First-principles data

crystal & symmetry & functional & result & measured \\
\hline
Zr$_{5}$TiRu$_{4}$ & P4/mmm & DFT (r2SCAN) & N_4d(E$_{F}$) of Zr in states/(eV·Zr atom) 0.37; N_3d(E$_{F}$) of Ti in states/(eV·Ti atom) 0.75; N_4d(E$_{F}$) of Ru in states/(eV·Ru atom) 0.22 & - \\
MnIr3 & Pmmm & r2SCAN + spin-orbit coupling & magnetic anisotropy constant K 10.8 MJ/m³; magnetic anisotropy energy (MAE) 3.8 meV per magnetic atom & - \\
Cs$_{2}$NaBiCl$_{6}$ & R$\bar{3}$ & hybrid DFT (HSE06) & calculated minimum direct energy gap 4.86 eV; calculated E$_{gap}$ with SO coupling 3.73 eV; calculated direct band gap with SOC 4.02 eV & Cs2NaBiCl6 (Fm-3m): optical gap 3.1 eV (powder, diffuse reflectance) \\
Y3BiSe2 & P-3m1 & r2SCAN+rVV10 & g(E$_{F}$) 0.39 per eV per atom & - \\
C$_{35}$H$_{33}$NO$_{4}$S & P1 & r2SCAN+rVV10 & m$_{e}$* at 9° from [101] 16 m₀ & - \\
SrNiPtSi$_{2}$ & I$\bar{4}$m2 & DFT (r2SCAN) & optical dielectric constant (real part, 633 nm) -2.1; dielectric loss factor ε″ at 633 nm wavelength 7.8 & - \\
CoScTe & F$\bar{4}$3m & DFT (r2SCAN) & B/G 1.63; longitudinal sound velocity 5.58 km s⁻¹; v$_{t}$ 3.24 km s⁻¹; mean sound velocity v$_{m}$ 3.60 km s⁻¹; Debye characteristic temperature 407 K; minimum lattice thermal conductivity 0.97 W/(m K) & - \\
BaSn2Bi2 & R-3m & r2SCAN+rVV10 & total DOS at the Fermi energy calculated with SOC 0.04 per eV per atom & - \\
Rb2Pa2NpSe6 & C2/m & r2SCAN+rVV10 shifted to the HSE06 gap & refractive index extrapolated to infinite wavelength 3.10; ε$_{inf}$ 9.58; refractive index at a wavelength of 589 nm 2.52; static electronic birefringence 1.317; birefringence at 589 nm 0.513; energy at which direct absorption first reaches 1 per micrometre 0.38 eV & - \\
CaSnF$_{6}$ & Fm$\bar{3}$m & GW (G0W0@r2SCAN) & calculated minimum direct energy gap 10.98 eV; Z$_{VBM}$ 0.81; CBM quasiparticle weight Z 0.89; calculated E$_{gap}$ with SO coupling 10.98 eV; calculated direct band gap with SOC 10.98 eV & - \\
C$_{14}$H$_{18}$BrNOS & P2$_{1}$ & r2SCAN+rVV10 & V$_{zz}$(Br) 74.4 ×10²¹ V/m²; asymmetry parameter of the electric field gradient at Br 0.11; magnitude of the Br quadrupole coupling constant 555 MHz; highest nuclear quadrupole resonance frequency of bromine 278 MHz & - \\
LaEr$_{3}$S$_{6}$ & P2$_{1}$/m & DFT (r2SCAN) & m$_{e}$* 0.71 m₀ & - \\